Calculated properties

Al (R-3m, no. 166); DFT (LDA); mean atomic volume 16 Å3/atom [experiment: Al (Fm-3m): volume = 16.41 Å³/atom (diffraction)]
high-pressure clinoenstatite (MgSiO3); DFT-PBEsol; mean atomic volume 10 Å3/atom [experiment: MgSiO3 (Pbca): volume = 10.40 Å³/atom (diffraction)]
Si3Ge2Sn (I-4m2, no. 119); PET-OMat-S (machine-learned potential); mean atomic volume 24 Å3/atom
GaAlB3N5 (R3m, no. 160), at 5 GPa; DFT-PBEsol; mean atomic volume 8 Å3/atom
Ta5Mo (P-1, no. 2); PET-OMat-S (machine-learned potential); mean atomic volume 18 Å3/atom
TiRh2Cu (P4/mmm); PET-OMat-S (machine-learned potential); mean atomic volume 14 Å3/atom
CdYZn4 (P6/mmm); DFT-HSE06; mean atomic volume 19 Å3/atom
AgBSiO4 (I-4); MS-PBEl; mean atomic volume 12 Å3/atom